Ag4La (I4/mmm)
functional: r2SCAN+D4+SOC
mean density of states in a window of roughly ±0.2 eV centred on EF: 0.413 states/eV per atom

CHf2N3V2 (Pmm2)
functional: rVV10
mean density of states in a window of roughly ±0.2 eV centred on EF: 0.668 states/eV per atom
spin polarization around the Fermi energy: 15.33 %
largest atomic spin magnetic moment: 0.412 Bohr magnetons

B2CLuNi2 (I4/mmm), under uniaxial strain of +1.5% in the [001] direction
functional: SCAN+rVV10
mean density of states in a window of roughly ±0.2 eV centred on EF: 0.483 states/eV per atom
energy difference ΔE with respect to the unstrained lattice: 2.289 meV atom⁻¹
uniaxial stress (tension positive): 4.922 GPa

Mn3Pt (Pm-3m), (110) plane strained biaxially by +1%
functional: WC
mean density of states in a window of roughly ±0.2 eV centred on EF: 1.208 states/eV per atom
average band velocity magnitude at EF: 3.474 10⁵ m/s
spin polarization around the Fermi energy: 16.09 %
largest atomic spin magnetic moment: 0.666 Bohr magnetons
expt.: Mn3Pt (Pm-3m): ordered moment = 3 μB (for Mn, give or take 0.3, at 77 K, by neutron diffraction, on a powder)